| compound | space group | method | remark | average volume per atom [A^3/atom] | experiment |
|---|---|---|---|---|---|
| monoclinic KB3O5 | No. 14 | SCAN | - | 11.9 | - |
| rhombohedral RbTbSe2 | No. 166 | BEEF-vdW | - | 31.9 | volume = 30.37 Å³/atom (153 K, diffraction) |
| Y3Sc2Al3O12 | Ia-3d | B3LYP | - | 11.9 | volume = 11.55 Å³/atom (diffraction) |
| tetragonal BaNd2ZnO5 | No. 140 | HSEsol | - | 14.3 | volume = 14.72 Å³/atom (diffraction) |
| brannerite-type MgV2O6 | C2/m | HSEsol | it relaxed far from the starting structure | 12.8 | volume = 11.28 Å³/atom (diffraction) |
| rhombohedral Bi2Te3 | No. 166 | HSE06+D3 | - | 32.4 | volume = 33.87 Å³/atom (diffraction) |
| monazite NdPO4 | - | optB86b-vdW | - | 12.3 | volume = 12.14 Å³/atom (diffraction) |
| delta-Ni2Si | - | rVV10 | - | 11.2 | volume = 10.92 Å³/atom (diffraction) |